Simulation summary

Q: What does r²SCAN give for CoPd3GeSi3 in Pm (+2% biaxial strain in the (001) plane)?
A: The computed band-gap energy is 0.00 eV.

Q: What does LAK give for AlSi2TaO8 in I-4m2?
A: The computed band-gap energy is 4.77 eV.

Q: What does HSE03 give for BaAl2ZrO6 in P2_1/m (keeping the BaAl2TiO6 lattice)?
A: The computed band-gap energy is 3.51 eV.

In the lab, unstrained AgCuS (room-temperature orthorhombic (beta), Cmc21) shows a band gap of 0.9 eV (optical diffuse reflectance).
Task: estimate the HSEsol result for AgCuS in Cmcm (+1.2% [100] uniaxial strain).
Answer: computed band-gap energy 1.22 eV

In experiments on unstrained AlP (F-43m), the band gap is 2.5 eV.
Task: estimate the PBE0 result for zinc-blende AlP in F-43m (applied [110]–[001] shear of +3.38%).
Answer: computed band-gap energy 2.74 eV

Q: What does PBEsol give for HfGe2SiO8 in Pm?
A: The computed band-gap energy is 1.83 eV.

Q: What does PBEsol+D3(BJ) give for Ga6PAs2Sb3 in Pm (+1.5% [001] uniaxial strain)?
A: The computed band-gap energy is 0.00 eV.

Task: estimate the HSE06@PBE result for MgHf2O5 in Cmcm.
Answer: computed band-gap energy 6.55 eV

Task: estimate the HSE06@PBE result for SnSi3C4 in P-43m.
Answer: computed band-gap energy 2.54 eV

Experimentally, MgZnO2 (alloy, P63mc) has a band gap of 4.5 eV (film).
Task: estimate the r2SCANh result for MgZnO2 in P4/mmm.
Answer: computed band-gap energy 3.27 eV

Q: What does B3LYP give for LiCuS2 in Pnnm?
A: The computed band-gap energy is 1.39 eV.

Q: What does GW (G0W0@PBE) give for InAl2P2As in P3m1 (applied [1-100]–[11-20] shear of +1.12%)?
A: The computed band-gap energy is 1.12 eV.

Task: estimate the PBEsol result for In2GaBAs4 in I-4 (+2% biaxial strain parallel to (100), zero out-of-plane strain) (remark: doubtful: the gap is so narrow that the bands may be crossed or inverted).
Answer: computed band-gap energy 0.14 eV

In the lab, CaF2 (Fm-3m) shows an optical gap of 11.2 eV (VUV reflectance).
Task: estimate the HSEsol result for alpha-CaF2.
Answer: computed band-gap energy 9.37 eV

Task: estimate the PBEsol result for cubic Fe3O4 (pressure: 6 GPa).
Answer: computed band-gap energy 0.00 eV

In experiments on unstrained SiC (6H, P63mc), the band gap is 3.02 eV (298 K).
Task: estimate the GFN1-xTB (tight binding) result for moissanite-6H (SiC) (ε_biax = -2.4% in the (11-20) plane).
Answer: computed band-gap energy 2.05 eV

Task: estimate the PBEsol result for Mg3PSb in P3m1 (pressure: 4 GPa).
Answer: computed band-gap energy 0.59 eV

Q: What does r²SCAN give for BiAlO3 in P6_3/mmc (keeping the InAlO3 lattice)?
A: The computed band-gap energy is 1.67 eV.

Experimentally, unstrained SrTiO3 (Pm-3m) has a band gap of 3.2 eV (298 K).
Q: What does PBE0 give for cubic perovskite SrTiO3 (+2% biaxial strain parallel to (110), zero out-of-plane strain)?
A: The computed band-gap energy is 3.82 eV.

Measurements on Al0.5In0.5N (alloy, wurtzite, P63mc) find an optical gap of 2.56 eV (film, sputtered on sapphire, degenerate n-type 10^20-10^21 cm-3, Burstein-Moss shifted).
Q: What does PBEsol give for InAlN2 in P-6m2?
A: The computed band-gap energy is 0.69 eV.

Task: estimate the GFN1-xTB (tight binding) result for HfSi3C4 in P3m1.
Answer: computed band-gap energy 1.26 eV

Q: What does HSE06 give for Sr2ZrTiO6 in I4/m?
A: The computed band-gap energy is 4.08 eV.

Q: What does GW (G0W0@PBE) give for NaNO3 in R32?
A: The computed band-gap energy is 7.22 eV.

Q: What does HSE06@PBE give for WMoTe4 in P-3m1?
A: The computed band-gap energy is 1.11 eV.